crystal, symmetry, system, theory, computed E_gap [eV], expt.
Sr₄OSe₃, "P4/mmm, no. 123", -, CAM-B3LYP, 5.49, -
HgCd7S6Se2, P3m1, -, SCAN, 0.84, -
MgCN₂ (magnesium cyanamide), "R3̄m, no. 166", (112̄0) plane strained biaxially by -0.5%, M06-SX, 5.74, -
magnesium lead zinc telluride MgPbZn₂Te₄, "Amm2, no. 38", -, ωB97X, 4.58, -
corundum-type In2O3, R-3c, -, HSE06, 2.76, optical gap 3.7 eV (corundum (α))
Cu₅Co₇ intermetallic, "P3m1, no. 156", lattice fixed to that of Rh₅Co₇, HSE06, 0.00, -
calcium selenide CaSe₂, "C2/c, no. 15", -, evGW0@r2SCAN, 1.87, -
beta-beryllium nitride, -, -, optB88-vdW, 3.57, "Be3N2 (Ia-3): band gap 3.8 eV (film, ellipsometry)"
gold lead germanide Au₅PbGe, "P4/mmm, no. 123", -, HSE06, 0.00, -
CsGeSbI₆, "P3̄1m, no. 162", -, HSE06, 0.71, -
Mg₃ZnSeS₂Te, "Fmm2, no. 42", -, HSE06, 2.41, -
cobalt rhodium bromide CoRhBr₆, "R3̄, no. 148", -, PBEsol, 0.00, -
beryllium cadmium mercury selenide BeCdHgSe₃, "P3m1, no. 156", "(0001)-plane biaxial strain: +1%, cell clamped out of plane", ωB97X, 5.55, -
CsKPH5, Cm, -, SCAN, 2.71, -
niobium tin selenide NbSn₃Se₈, "P3m1, no. 156", -, HSE06, 0.00, -
Mn₄AlC₂As, "P6̄m2, no. 187", spin-unpolarized, HSE06, 0.00, -
platinum palladium silicide PtPdSi₂, "P2₁/m, no. 11", "(010)-plane biaxial strain: +3.6%, cell clamped out of plane", SCAN, 0.00, -
Co2C, Pnnm, -0.75% uniaxial strain along [100], r2SCAN, 0.00, -
Pb2GeMgTe4, Cmmm, -, SOGGA, 0.00, -
In₂Si₂O₇ (indium disilicate), "C2/m, no. 12", +2% strain applied along the [001] axis, HSE06@PBE, 4.63, -
tin mercury zinc telluride SnHg₂ZnTe₄, "P4̄m2, no. 115", -, HSE12, 0.64, -
YO, Fm-3m, -, HSE06, 0.00, -
CuIn₂Bi intermetallic, "R3m, no. 160", 1.5 GPa, HSE06, 0.00, -
Zn₂STe, "I4̄2d, no. 122", -, r2SCAN50, 5.00, ZnS0.5Te0.5 (alloy): band gap 2.36 eV
Cr₂Fe₅Pd₃ intermetallic, "P2/m, no. 10", -, PBEsol+DMFT, 0.00, -
N, Cmcm, at 3 GPa, HSE06+D3, 8.79, "N2 (Pa-3): optical gap 8.5 eV (film, 6 K, VUV absorption)"
tantalum platinum antimonide TaPt₆Sb, "P4/mmm, no. 123", -, TM, 0.00, -
1T-hafnium disulfide, -, -, vdW-DF-C09, 0.73, band gap 2.0 eV (indirect)
Cs₃RbK₂Bi₂ intermetallic, "P3m1, no. 156", -, HSEsol, 0.36, -
LaAuGa₂Al₄ intermetallic, "P4/mmm, no. 123", -, HSE06, 0.00, -
monoclinic Cu₂SiS₃, -, +1.8% shear deformation between [100] and [010], HSE06, 2.51, unstrained Cu2SiS3 (Cc): band gap 2.56 eV (powder)
VMnAl₂ intermetallic, "P4/mmm, no. 123", (001) plane strained biaxially by -3%, LDA, 0.00, -